## CdIn2SnAs3P in Cc
r2SCAN results
formation energy: -0.27 eV/atom

## tetragonal CaAg₆Ge₂ in P4/mmm, #123
r2SCAN results
formation energy: -0.16 eV/atom

## hexagonal BaPdO₃ in P6₃/mmc, #194
MACE-MPA-0 (machine-learned potential) results
formation energy: -1.54 eV/atom

## half-Heusler ErNiBi
PET-OMat-S (machine-learned potential) results
formation energy: -0.65 eV/atom

## orthorhombic BaYAgTe₃ in Cmcm, #63
PBEsol results
formation energy: -1.27 eV/atom

## orthorhombic Cs₂PbTe₂ in Ibam, #72
r2SCAN results
formation energy: -0.98 eV/atom

## La3YAu4Pb4 in C2/m
BLYP results
remark: doubtful: it includes the strain energy of another functional's geometry
formation energy: -0.59 eV/atom

## orthorhombic Au₃PSe₄ in Pmn2₁, #31
AM05 results
formation energy: 0.15 eV/atom

## hexagonal strontium bromide (SrBr₂) in P6₃/mmc, #194
AM05 results
formation energy: -2.32 eV/atom
lab value: SrBr2 (P4/n): formation enthalpy -718.1 kJ/mol (quoted from a thermochemical compilation)

## monoclinic Pt₂PdNiSi₄ in Pm, #6
MACE-MPA-0 (machine-learned potential) results
formation energy: -0.61 eV/atom

## rhombohedral In₅GaAlP₇ in R3m, #160
r2SCAN results
formation energy: -0.42 eV/atom

## K3BiAs6Se12 in P-3
MS1 results
remark: doubtful: it includes the strain energy of another functional's geometry
formation energy: -0.47 eV/atom